Task: estimate the GGA-PBEsol result for HfZrCN (space group P4/mmm).
Answer: lattice constant a 3.241 Å, lattice constant c 4.578 Å, density 10.21 g/cm³ and mean distance to the nearest neighbour 2.289 Å

Task: estimate the r²SCAN result for Cu2Ti3TeP6O24 (space group R3) (ε_biax = -3% in the (0001) plane).
Answer: lattice constant a 8.403 Å, lattice constant c 21.78 Å, density 3.620 g/cm³, mean distance to the nearest neighbour 1.617 Å, shortest distance from Cu to its first shell of neighbours 2.255 Å and longest distance from Cu to its first shell of neighbours 2.479 Å

Measurements on BP (diamond-like, F-43m) find a density of 2.966 g/cm³.
Q: What does GGA-PBE give for wurtzite BP (space group P63mc)?
A: The lattice constant a is 3.198 Å, the lattice constant c is 5.303 Å, the density is 2.954 g/cm³, the mean distance to the nearest neighbour is 1.963 Å, the shortest distance from P to its first shell of neighbours is 1.963 Å and the longest distance from P to its first shell of neighbours is 1.985 Å.

Task: estimate the GGA-PBEsol result for SrPbTi2O6 (space group Amm2) (ε_biax = -2% in the (001) plane).
Answer: lattice constant a 3.815 Å, lattice constant b 7.621 Å, lattice constant c 8.531 Å, density 6.515 g/cm³, mean distance to the nearest neighbour 1.989 Å and shortest distance from Pb to its first shell of neighbours 2.426 Å

In the lab, LiBaB3S6 (Cc) shows a = 15.116, b = 8.824, c = 8.179 Å (diffraction, on the paper's own axes).
Task: estimate the GGA-PBE result for LiBaB3S6 (space group Cc) (ε_biax = +1% in the (001) plane).
Answer: lattice constant a 15.36 Å, lattice constant b 8.992 Å, lattice constant c 8.459 Å, density 2.385 g/cm³, mean distance to the nearest neighbour 1.992 Å and shortest distance from B to its first shell of neighbours 1.783 Å

Task: estimate the r2SCAN+rVV10 result for NbW3Se8 (space group Pmm2).
Answer: lattice constant a 3.346 Å, lattice constant b 13.03 Å, lattice constant c 5.795 Å, density 8.385 g/cm³ and mean distance to the nearest neighbour 2.541 Å

Q: What does GGA-PBEsol give for Te4Se5 (space group P1) (+1.5% biaxial strain in the (100) plane)?
A: The lattice constant a is 6.837 Å, the lattice constant b is 6.985 Å, the lattice constant c is 6.987 Å, the density is 5.964 g/cm³, the mean distance to the nearest neighbour is 2.606 Å and the shortest distance from Te to its first shell of neighbours is 2.652 Å.

Task: estimate the GGA-PBE result for PbSiGe2 (space group Pmm2).
Answer: lattice constant a 4.202 Å, lattice constant b 4.252 Å, lattice constant c 6.092 Å, density 5.806 g/cm³, mean distance to the nearest neighbour 2.551 Å and shortest distance from Pb to its first shell of neighbours 2.678 Å

Task: estimate the GGA-PBE result for V3Pd20B6 (space group Fm-3m).
Answer: lattice constant a 11.55 Å

In the lab, unstrained Ta3AlC2 (MAX phase, P63/mmc) shows a = 3.09, c = 19.15 Å. In the lab, unstrained Ta3AlC2 (P63/mmc) shows a density of 12.2 g/cm³ (theoretical density from lattice parameters).
Q: What does GGA-PBE give for Ta3AlC2 MAX phase (ε_biax = -1.5% in the (0001) plane)?
A: The lattice constant a is 3.055 Å, the lattice constant c is 19.47 Å, the density is 12.54 g/cm³, the mean distance to the nearest neighbour is 2.299 Å, the shortest distance from Ta to its first shell of neighbours is 2.181 Å and the longest distance from Ta to its first shell of neighbours is 2.208 Å.

Task: estimate the PBE+U result for LiCuCoF6 (space group Cmm2).
Answer: lattice constant a 6.502 Å, lattice constant b 6.505 Å and lattice constant c 9.457 Å

Q: What does GGA-PBEsol give for ordered Hf0.25Ti0.75O2 (space group Cm) (ε_biax = -3.6% in the (001) plane)?
A: The lattice constant a is 11.98 Å, the lattice constant b is 3.661 Å, the lattice constant c is 6.839 Å, the density is 5.185 g/cm³, the mean distance to the nearest neighbour is 1.850 Å and the shortest distance from Ti to its first shell of neighbours is 1.735 Å.